According to DFT-r2SCAN, Ta$_4$W$_5$ (space group I4/mmm, no. 139) has a V/N of 17 Å^3/atom.
At the DFT-PBEsol level, CaFeO$_8$PtSr$_3$ (space group Amm2, no. 38) shows a V/N of 13 Å^3/atom.
At the DFT-HSE06 level, Ca$_4$PbTe$_5$ (space group I4/mmm, no. 139) shows a V/N of 33 Å^3/atom.
At the DFT-PBEsol level, Al$_3$MoSc$_2$Ti$_2$ (space group F222, no. 22) shows a V/N of 17 Å^3/atom.
According to PET-MAD-S 1.6 (machine-learned potential), Ir$_2$Si (space group Pnma, no. 62) has a V/N of 13 Å^3/atom.
At the SevenNet-0 (machine-learned potential) level, AlB2-type VB2 (space group P6/mmm) shows a V/N of 8 Å^3/atom. As measured, it has a volume of 7.82 Å³/atom (diffraction).
At the SevenNet-l3i5 (machine-learned potential) level, Heusler AlNi$_2$Ta shows a V/N of 13 Å^3/atom.
At the DFT-r2SCAN level, Ti5Rh4Pd (space group P4/mmm) shows a V/N of 15 Å^3/atom.
At the DFT-PBEsol level, AsInN$_4$Zn$_2$ (space group Pmn2$_1$, no. 31) shows a V/N of 12 Å^3/atom.
According to PET-MAD-S 1.6 (machine-learned potential), HgLa$_2$Rh$_3$ (space group R-3m, no. 166) has a V/N of 20 Å^3/atom.
At the PET-MAD-S 1.6 (machine-learned potential) level, PS$_2$Y$_3$ (space group C2/m, no. 12) shows a V/N of 22 Å^3/atom.
At the DFT-PBEsol level, As$_5$B$_4$In$_2$Sb (space group Cm, no. 8) shows a V/N of 19 Å^3/atom.
According to Stillinger-Weber (force field), CdS$_2$TeZn$_2$ (space group P3m1, no. 156) has a V/N of 24 Å^3/atom.
At the DFT-HSE06 level, Y2Cu3Ga2 (space group C2/m) shows a V/N of 18 Å^3/atom.
At the DFT-PBEsol level, AlAs$_3$BGa (space group Imm2, no. 44) shows a V/N of 19 Å^3/atom.
At the PET-MAD-S 1.6 (machine-learned potential) level, As$_3$GaIn$_3$P (space group P1, no. 1) shows a V/N of 26 Å^3/atom.
At the DFT-PBEsol level, NbSnTiV (space group F-43m, no. 216) shows a V/N of 17 Å^3/atom.
At the PET-OMAD-S (machine-learned potential) level, Al$_{16}$MoTa$_2$Ti$_4$W (space group Pm, no. 6) (remark: doubtful: the cells may differ in a second way, such as a distortion that only some of them made, so their differences needn't come from the stated change) shows a V/N of 15 Å^3/atom.
At the DFT-r2SCAN level, Cd$_2$N$_2$Sr (space group P-3m1, no. 164) shows a V/N of 17 Å^3/atom.
At the PET-OMat-S (machine-learned potential) level, B$_2$CHoRh$_2$ (space group I4/mmm, no. 139) (remark: not the ground state) shows a V/N of 12 Å^3/atom.
At the PET-OMat-S (machine-learned potential) level, BaPdSn$_3$ (space group I4mm, no. 107) shows a V/N of 28 Å^3/atom.
According to DFT-r2SCAN, Ag4In4Te3Se5 (space group P1) has a V/N of 30 Å^3/atom.
According to DFT-PBEsol, Mg$_2$Si (space group P-62m, no. 189) has a V/N of 19 Å^3/atom. Experiment gives Mg2Si (Fm-3m) a volume of 21.34 Å³/atom (diffraction).
According to DFT-r2SCAN, Ag$_2$AsBaSbSr (space group Imm2, no. 44) has a V/N of 28 Å^3/atom.
According to DFT-PBEsol, In$_2$Ti$_3$ (space group R-3m, no. 166) has a V/N of 18 Å^3/atom.
At the r²SCAN+SOC level, B$_2$Hf$_2$In (space group Cmmm, no. 65) shows a V/N of 15 Å^3/atom.
According to SevenNet-0 (machine-learned potential), BaCaLi$_2$P$_2$ (space group C2/m, no. 12) has a V/N of 22 Å^3/atom.
According to rVV10, HfTe$_5$ (space group Cm, no. 8) has a V/N of 33 Å^3/atom. Measurements on HfTe5 (Cmcm) find a volume of 32.95 Å³/atom (diffraction).
At the AM05 level, BaCa$_2$N$_4$SrZn$_2$ (space group Amm2, no. 38) shows a V/N of 18 Å^3/atom.
At the DFT-r2SCAN level, NiCu3Al (space group Cm) shows a V/N of 12 Å^3/atom.
According to PET-OMat-S (machine-learned potential), F$_6$MgPb (space group R-3, no. 148) has a V/N of 15 Å^3/atom. When it is measured, the volume is 13.88 Å³/atom (diffraction).
At the DFT-PBEsol level, HfIr$_2$Ni$_2$Zr (space group Pm, no. 6) shows a V/N of 15 Å^3/atom.